K₂BaGeO₄ (#82), pressurized to 3 GPa by PET-OMat-S (machine-learned potential) -> volume 19 Å³/atom
matlockite-type LaOI by PBE0@PBE -> computed minimum direct band gap 6.157 eV [observed: optical gap = 4.82 eV (powder, diffuse reflectance edge)]
BiVC₂ (#186), +2.4% (0001) biaxial strain by SevenNet-0+D3(BJ) (machine-learned potential) (remark: doubtful: it relaxed to a cell whose proportions differ from the given one's by over 8%) -> ΔE vs. the undeformed cell 8.136 meV atom⁻¹, average of the two in-plane principal stresses (tension taken as positive) 3.748 GPa
Sn₂ZrTiO₆ (#160) by MACE-MPA-0 (machine-learned potential) -> bulk modulus K 97 GPa
RbNaCrO₃ (#63) by PBE+U -> highest spin magnetic moment among all atomic sites 2.130 μ_B
TiSnS (P3m1) by r2SCAN meta-GGA -> electronic density of states near the Fermi level (within about 0.2 eV) 0.530 states/eV per atom, Fermi-surface average of v_F 4.218 10⁵ m/s
Sr₂PH (#123), same cell size and shape as Sr₂AsH by DFT (PBE) -> ⟨d_NN⟩ 2.730 Å, mean bond length between the P site and its 8 nearest neighbours 3.275 Å
KAg₂I₃ (#63) by SevenNet-0 (machine-learned potential) -> volume 40 Å³/atom
InGa₅N₆ (#8) by DFT (PBEsol) -> directional harmonic mean hole mass ⟨1/m_h*⟩⁻¹ 0.400 m0
ZnSiO3 (Ibam), -0.75% uniaxial strain along [100] by PET-OMat-S (machine-learned potential) -> ΔE vs. the undeformed cell 0.121 meV atom⁻¹, σ_uniaxial (tensile > 0) -0.337 GPa
GeBi₂Sb₂Te₇ (#156) by rVV10 -> formation enthalpy -0.2 eV atom⁻¹
Hf₃V₂Se₁₀ (#164), ε_biax = +3% in the (0001) plane, all other strains zero by PBE+D3(BJ) -> average of the two in-plane principal stresses (tension taken as positive) 4.562 GPa